Calculated properties

According to PBEsol, orthorhombic CdHg4Se4Te [Imm2] has an average volume per atom of 29.8 Å³/atom.

At the HISS+SOC level, WPt2Cu [P4/mmm] (+1.5% biaxial strain in the (100) plane, other dimensions held) shows a computed band-gap energy of 0.00 eV.

According to PET-MAD-S 1.6 (machine-learned potential), tetragonal AgHf4Ir [P4/mmm] has a highest phonon frequency at q = 0 for the cell used in the calculation of 165.1 cm⁻¹.

According to vdW-DF3-opt1, orthorhombic Au4Rb4SSe2Te [Imm2] has an electron effective mass m* of 0.38 m_0.

At the DD-r2SCANH level, LaAl2LuO6 [P3m1] shows a computed band-gap energy of 5.24 eV.

At the r²SCAN level, monoclinic RbSe4TeTl [Cm] shows a mean bond length between the Rb site and its 10 nearest neighbours of 3.615 Å.

According to HSE06, orthorhombic Se2TeZn3 [Imm2] has a computed band-gap energy of 2.07 eV.

At the r2SCAN+rVV10 level, orthorhombic chromium tetraboride (CrB4) [Immm] (biaxially strained by +1.6% in the (001) plane) shows an electronic density of states near the Fermi level (within about 0.2 eV) of 0.123 states/eV per atom, an E_strained − E_unstrained of 7.503 meV atom⁻¹ and a ⟨σ∥⟩ (tension positive) of 9.880 GPa.

At the r2SCAN+rVV10 level, orthorhombic AsNiSc2 [Amm2] shows an electronic density of states near the Fermi level (within about 0.2 eV) of 0.525 states/eV per atom and an avg. Fermi velocity vF of 3.062 10⁵ m/s.

According to PBEsol, tetragonal CaIrNiP2 [I-4m2] has a computed band-gap energy of 0.00 eV.

At the optPBE-vdW level, tetragonal GaN4PZn2 [I-4] (+3% biaxial strain in (001), no Poisson relaxation) shows an E_strained − E_unstrained of 21.68 meV atom⁻¹ and a ⟨σ∥⟩ (tension positive) of 9.987 GPa.

According to PBEsol, Mg2Zn3Se4Te [R3m] has an electron effective mass m* of 0.11 m_0.

According to HSE03+SOC, orthorhombic GeInY2 [Amm2] (with the lattice vectors of La2InGe) has an electronic density of states near the Fermi level (within about 0.2 eV) of 0.629 states/eV per atom and an avg. Fermi velocity vF of 3.894 10⁵ m/s.

According to r²SCAN, hexagonal vanadium disilicide (VSi2) [P6_222] (with the lattice vectors of HfSi2) (remark: without LO-TO splitting) has a highest Γ-point phonon frequency of 277 cm⁻¹.

At the PBEsol level, BGa2As2Sb [P3m1] shows a polycrystalline transverse sound velocity of 3.068 km/s and a Debye temperature from elastic constants of 366.3 K.

According to LDA, hexagonal BaFI [P-6m2] has an average volume per atom of 28.0 Å³/atom. When BaFI (P4/nmm) is measured, the volume is 28.74 Å³/atom (diffraction).